First-principles data

Ga₅PAs₂Sb₂ (P1), neutral antisite P on the Ga sublattice (site 2 of 5), supercell size: 30 atoms, reference: pure elements by r²SCAN -> formation energy 2.4 eV
TiRhP (P-62m), (10-10) surface, 10.8 Å film by SevenNet-l3i5 (machine-learned potential) -> surface formation energy 1.2 J/m^2
CaSnS₂ (P4/nmm), (101) face, 7.6 Å slab by PBEsol -> E_vac − E_VBM 5.3 eV
Ga₄AlAs₄Sb (R3m), neutral vacant Ga site (site 1 of 4), supercell size: 30 atoms, reference: pure elements by LDA (remark: doubtful: it includes the strain energy of another functional's geometry) -> formation energy 3.0 eV
FePt₂Ni₈ (C2/m) by EAM (force field) -> G_H 68.13 GPa, Young's modulus (Voigt–Reuss–Hill average) 182.3 GPa, Hill-averaged Poisson ratio 0.338, polycrystalline P-wave velocity 4.775 km/s, transverse elastic wave velocity in the polycrystal 2.364 km/s, Debye characteristic temperature from elastic data 351.6 K
CuAlSeTe (Cc) by HSE12 -> conduction-band effective mass 0.15 m_0
MgCr₅Se₈ (F4̄3m) by optB88-vdW -> spin polarization around the Fermi energy 99.78 %, highest spin magnetic moment among all atomic sites 3.841 μ_B
NbWSe₂Te₂ (Cm), Bi at the Se position (site 1 of 4), with 6.25% bismuth by HISS -> electronic density of states near the Fermi level (within about 0.4 eV) 0.357 states/eV per atom
URuB₄ (Cmmm), (010) face, 9.3 Å slab by HISS -> electron work function 3.8 eV
La₂Pd₃AgGe₄ (C222), Ga at the Ge position (site 1 of 3), substitution level 1/12 by r²SCAN -> lattice parameter a 6.204 Å, lattice constant b 6.212 Å, cell parameter along the c axis 10.28 Å, ⟨d_NN⟩ (dopant site, 4-fold coordination) 2.531 Å, change in average atomic volume -0.110 %
AuCu2Zn (I-4m2), (100) surface, 5.6 Å film by HSEsol -> calculated electronic band gap 0.0 eV
La₂Fe₂Al₂C (C2/m) by PBEsol (remark: without LO-TO splitting) -> ω_max(Γ) 844 cm^-1
BaMoFeP₂ (I4̄m2) by mTASK -> electronic density of states near the Fermi level (within about 0.2 eV) 0.318 states/eV per atom, spin polarization around the Fermi energy -31.77 %, highest spin magnetic moment among all atomic sites 2.722 μ_B
Ti₃InAl₂ (P4/mmm), (110) face, 8.1 Å slab by vdW-DF3-opt1 (remark: doubtful: it includes the strain energy of another functional's geometry) -> surface formation energy 1.7 J/m^2
K₂PbSnAs₂ (P3m1), (112̄0) face, 10.5 Å slab by rev-vdW-DF2 -> E_vac − E_VBM 3.6 eV
Ti5MnRh4 (P4/mmm) by PBEsol -> bulk modulus K 207 GPa
Ta₂CoIrGe₂ (Cmm2) by HSE06 (remark: doubtful: the average over energy may be far from the value at the Fermi level itself, and can even change the other way) -> electronic density of states near the Fermi level (within about 0.4 eV) 0.278 states/eV per atom
A15 Ta3Au (Pm-3n), Cu substituting for Au, 1 in 8 by PBEsol -> substitution energy 0.6 eV
LaCrB₄ (Cmmm) by PET-OMat-S (machine-learned potential) -> average volume per atom 11 Å³/atom
monoclinic lanthanum orthovanadate by TASK -> calculated widest gap in the density of states around E_F 4.420 eV, calculated energy gap between occupied and unoccupied states 4.420 eV [measured: band gap 3.5 eV (monoclinic monazite, powder)]
Rb₄CuAu₃O₈ (Cm) by SCAN0 -> calculated electronic band gap 3.5 eV
Sc₄SiTe₃ (I4/mmm), (100) face, 11.4 Å slab by HSE06 (remark: doubtful: it includes the strain energy of another functional's geometry) -> surface formation energy 0.4 J/m^2
US₂O₉ (P1̄), neutral vacant O site (site 4 of 9), supercell of 24 atoms by PBEsol+U -> calculated widest gap in the density of states around E_F 3.510 eV, calculated energy gap between occupied and unoccupied states 3.510 eV
Ni₄GeSi (P4mm), neutral vacant Si site, supercell size: 24 atoms, reference: pure elements by optB88-vdW (remark: doubtful: it includes the strain energy of another functional's geometry) -> formation energy 2.7 eV
lanthanum indium oxide (P2₁/m), (010) face, 4.1 Å slab by PBEsol -> surface formation energy 0.8 J/m^2
Pt₃Cu₂ (P4/m) by MACE-MPA-0 (machine-learned potential) -> average volume per atom 14 Å³/atom
HfCu2Si2 (I4/mmm), Zn substituting for Si, 1 in 10 by r²SCAN -> substitution energy -0.1 eV
WPt₂Ni (I4/mmm), (100) face, 5.7 Å slab by LDA (remark: doubtful: it includes the strain energy of another functional's geometry) -> surface formation energy 3.4 J/m^2
MgFe₆Ge₄, slab model of the (0001) surface, approximately 13 Å thick, indexed in the ordered unit cell, with Sn on the outermost Ge sites by r²SCAN (remark: doubtful) -> electron work function 4.4 eV
β-triberyllium dinitride, (101̄0) face, 4.9 Å slab by N12-SX -> calculated E_g^dir 4.093 eV [measured: Be3N2 (Ia-3): band gap 3.8 eV (film, ellipsometry)]
Cs₂Sr₂PAs (P4mm), neutral vacant Sr site, supercell of 24 atoms by HSE06 -> calculated widest gap in the density of states around E_F 1.118 eV, calculated energy gap between occupied and unoccupied states 0.000 eV, net magnetic moment of the simulation cell (spin only) 2 μ_B, highest spin magnetic moment among all atomic sites 0.355 μ_B
HfSn₂S₂Se₄ (C2/m), isolated sheet, 1L nanosheet by HSE06+D3 -> CBM depth below vacuum 5.3 eV